First-principles data

Q: What does r2SCAN+D3(BJ) give for ZrSe₂I₂ (space group C2/m)?
A: The volume is 33 A^3/atom.

Q: What does r2SCAN+D3(BJ)-ATM give for AlB2-type ZrB₂?
A: The volume is 10 A^3/atom.
When it is measured, the volume is 10.18 Å³/atom (diffraction).

Q: What does HSE12s give for TaRhPt (space group P63/mmc)?
A: The volume is 15 A^3/atom.

Task: estimate the r2SCAN result for SnSi3 (space group Pmn21).
Answer: volume 23 A^3/atom

Task: estimate the HSE12 result for Pd5Zn2Cu (space group I4/mmm).
Answer: volume 14 A^3/atom

Q: What does r2SCAN give for Ca₂YAgSe₄ (space group P2/m)?
A: The volume is 25 A^3/atom.

Q: What does r2SCAN give for Ba2Cd3Ge (space group R-3m)?
A: The volume is 28 A^3/atom.

Task: estimate the r2SCAN result for MoPtNi₂ (space group I4̄m2).
Answer: volume 13 A^3/atom